{"compound": "bismuth selenide iodide (BiSeI)", "space_group": "P21/m", "method": "r²SCAN+D3(BJ)", "V/N [Å^3/atom]": 36.0, "experimental value": "BiSeI (Pnma): volume 32.34 Å³/atom (293 K, diffraction)"}
{"compound": "Ru9Al", "space_group": "P-6m2", "system": "-1% biaxial strain in the (11-20) plane", "method": "GFN1-xTB (tight binding)", "V/N [Å^3/atom]": 13.7}
{"compound": "CsKMoOF5", "space_group": "Imm2", "system": "-2% biaxial strain in the (010) plane", "method": "DFT-PBEsol", "V/N [Å^3/atom]": 18.9}
{"compound": "Cu6S3Se2Te", "space_group": "R3m", "method": "DFT (r2SCAN)", "V/N [Å^3/atom]": 19.3}
{"compound": "KBiSTe", "space_group": "R3m", "system": "R3m order with 50% unlike pairs", "method": "PET-OMAD-S+D3(BJ) (machine-learned potential)", "V/N [Å^3/atom]": 29.1}
{"compound": "Lu3Pb7", "space_group": "Cmmm", "method": "MACE-MPA-0 (machine-learned potential)", "V/N [Å^3/atom]": 28.1}
{"compound": "Sc4Hf2TlIn", "space_group": "P4/mmm", "system": "+0.75% biaxial strain in the (001) plane", "method": "PET-OMAD-S (machine-learned potential)", "V/N [Å^3/atom]": 22.3}
{"compound": "CoPdPt6Ni6", "space_group": "Cm", "method": "MACE-MPA-0 (machine-learned potential)", "V/N [Å^3/atom]": 13.6}
{"compound": "SnPt2Se6", "space_group": "C2/m", "method": "r²SCAN+D3(BJ)", "V/N [Å^3/atom]": 23.4}
{"compound": "Mn2Fe4CoNi5", "space_group": "Pmm2", "system": "-1% uniaxial strain along [010]", "method": "DFT-PBEsol", "V/N [Å^3/atom]": 10.5}
{"compound": "In6AlP5Sb2", "space_group": "R3m", "method": "GFN1-xTB (tight binding)", "V/N [Å^3/atom]": 27.0}
{"compound": "MoRu3Ge4", "space_group": "R3", "method": "PET-OMat-S (machine-learned potential)", "V/N [Å^3/atom]": 14.9}
{"compound": "InSbSe2", "space_group": "P4/mmm", "method": "DFT-PBEsol", "V/N [Å^3/atom]": 25.2}
{"compound": "Zn2In3MnS8", "space_group": "R-3m", "method": "DFT (r2SCAN)", "V/N [Å^3/atom]": 20.8}
{"compound": "lithium aluminum disulfide (LiAlS2)", "space_group": "I-42d", "method": "PET-OMAD-S (machine-learned potential)", "V/N [Å^3/atom]": 19.5}
{"compound": "CsZnCoH6", "space_group": "P312", "method": "DFT (r2SCAN)", "V/N [Å^3/atom]": 12.2}